Q: What does SevenNet-l3i5 (machine-learned potential) give for LiCu₂SbS₄ [I4̄2m, #121]?
A: The volume is 20.5 Å³/atom.

Q: What does DFT (r2SCAN) give for BaCa₃ZnAg [Imm2, #44]?
A: The volume is 33.4 Å³/atom.

Q: What does rev-vdW-DF2 give for SbH [Ama2]?
A: The volume is 20.8 Å³/atom.

Task: estimate the DFT (r2SCAN) result for sodium metaborate [Cmc2₁, #36] (+3% uniaxial strain along [010]).
Answer: volume 12.7 Å³/atom
Experiment gives unstrained NaBO2 (R-3c) a volume of 11.08 Å³/atom (diffraction).

Task: estimate the DFT (r2SCAN) result for PbPtO4 [P2/m].
Answer: volume 12.3 Å³/atom

Task: estimate the DFT (r2SCAN) result for PdPb₂ [I4/mcm, #140].
Answer: volume 23.6 Å³/atom
When it is measured, the volume is 22.95 Å³/atom (diffraction).

Task: estimate the r2SCAN+rVV10+SOC result for CaLaIr₂Sn₂ [P4mm, #99].
Answer: volume 23.7 Å³/atom

Task: estimate the AM05 result for Ca₈SnGeP₂ [I4/mmm, #139].
Answer: volume 29.1 Å³/atom